Computed values

formula  space group  system  functional  cell volume per atom [Å3/atom]  observed
MgGeP2  I-42d  -1% biaxial strain in the (100) plane  SevenNet-0 (machine-learned potential)  22.4  -
ordered Sr$_{0.75}$Ca$_{0.25}$Te  Cmmm  -  SevenNet-0 (machine-learned potential)  36.7  -
ZrSnSSe$_3$  Cm  -  PET-MAD-S 1.6+D3(BJ) (machine-learned potential)  25.2  -
Cs$_2$Na$_2$MgZnO$_4$  C2  -  MACE-MPA-0 (machine-learned potential)  17.5  -
Ag$_2$ZnSiS$_4$  I$\bar{4}$  -0.8% uniaxial strain along [110]  r²SCAN+D3(BJ)-ATM  20.5  -
Sc3AlN4  Pmmn  -  PBEsol  10.5  -
TiMoNi  I4mm  -  r²SCAN+rVV10  13.8  -
Ag$_2$O$_3$  Fdd2  -3% biaxial strain in the (100) plane  r²SCAN0  11.8  unstrained Ag2O3 (Fdd2): volume = 12.36 Å³/atom (diffraction)
ordered Si$_{0.5}$Ge$_{0.5}$O$_2$  I$\bar{4}$m2  -  rigid-ion Morse (force field)  9.6  -
base-centered orthorhombic (BCO) NiTi  -  -0.5% biaxial strain in the (001) plane  MACE-MPA-0 (machine-learned potential)  13.8  unstrained NiTi (P21/m): volume = 13.73 Å³/atom (diffraction)
Mg2CuN2  C2/m  -  SevenNet-l3i5 (machine-learned potential)  12.9  -
MoN$_2$  P6$_3$/mmc  at 15 GPa  PBEsol  8.9  -